DFT results

Calculations on Ba2PdGeSi2 in Pmm2 with r²SCAN+rVV10 yield a bulk modulus of 61 GPa.
Experimentally, CuInSe2 (I-42d) has a bulk modulus of 72 GPa (X-ray diffraction in a diamond anvil cell). With r²SCAN+rVV10, we obtain for copper indium diselenide (CuInSe₂) in P4/m a bulk modulus of 34 GPa.
Calculations on CsInF₃ in Fm3̄m with PBEsol yield a bulk modulus of 37 GPa.
With r2SCAN, we obtain for CsLiCa2Re2O10 in P4/nmm a bulk modulus of 39 GPa.
Calculations on InMo₃Re₃Te₆Se₂ in R3 with r²SCAN+rVV10 yield a bulk modulus of 54 GPa.
With r2SCAN, we obtain for Sc₅SiS₄ in I4/m a bulk modulus of 98 GPa.
With LDA, we obtain for Zr₂SiAsSeS in P4̄m2 a bulk modulus of 129 GPa.
With r2SCAN, we obtain for TaAsO₄ in P2₁/c a bulk modulus of 77 GPa.
Calculations on Na4P2Se6 in C2/m with r²SCAN+rVV10 yield a bulk modulus of 21 GPa.
With r2SCAN, we obtain for Ti₂GeN₄ in Fd3̄m a bulk modulus of 251 GPa.
Calculations on Sr₃In₂Ge₃O₁₂ in Ia3̄d with r²SCAN+rVV10 yield a bulk modulus of 130 GPa.
Calculations on LaMoSbO₆ in Pnna with r2SCAN yield a bulk modulus of 69 GPa.
With r²SCAN+rVV10, we obtain for MgSiTe₃ in P1̄ a bulk modulus of 33 GPa.
With r2SCAN, we obtain for Mg₂HfTi₂CN₄ in R3̄m a bulk modulus of 215 GPa.
Calculations on Mn4VS5 in I4/m with r²SCAN+rVV10 yield a bulk modulus of 88 GPa.
Calculations on Sr₉Y₂Bi₂Se₉ in C2/m with r2SCAN yield a bulk modulus of 45 GPa.
Calculations on InV₅O₈ in C2/m with r2SCAN yield a bulk modulus of 43 GPa.
With r²SCAN+rVV10, we obtain for α-NbPd₃ a bulk modulus of 226 GPa.
Calculations on Ti₂Sb₃Se₂S₂ in P1̄ with r²SCAN+D4 yield a bulk modulus of 31 GPa.
Calculations on Ti9C8 in R-3 with r2SCAN yield a bulk modulus of 228 GPa.
With r2SCAN, we obtain for BaCuN in C2/c a bulk modulus of 58 GPa.
With r2SCAN, we obtain for Pb₂ZrO₆ in Pbcn a bulk modulus of 141 GPa.
With r2SCAN, we obtain for FeNi₁₅Cu₄ in P2₁/m a bulk modulus of 202 GPa.
Calculations on NiAs-type PtSn in P63/mmc with r2SCAN yield a bulk modulus of 146 GPa.
Calculations on Ti2AuGa5 in P4/mmm with r2SCAN yield a bulk modulus of 120 GPa.
With r2SCAN, we obtain for Ti6Mo9CuZnGe4C12 in P3 a bulk modulus of 230 GPa.
With r²SCAN+rVV10, we obtain for Cu₂CdSiS₄ in P2₁/m a bulk modulus of 48 GPa.
With r2SCAN, we obtain for Gd₄Fe₃O₁₂ in P1̄ a bulk modulus of 115 GPa.
Calculations on MgCdAs4 in F222 with r2SCAN yield a bulk modulus of 44 GPa.
Calculations on IrPd8Au3Sn12 in P2/m with r2SCAN yield a bulk modulus of 114 GPa.
Calculations on ZnHfN₂ in P6₃mc with r2SCAN yield a bulk modulus of 200 GPa.
With r2SCAN, we obtain for Ca₄HfO₄ in P4/nmm a bulk modulus of 114 GPa.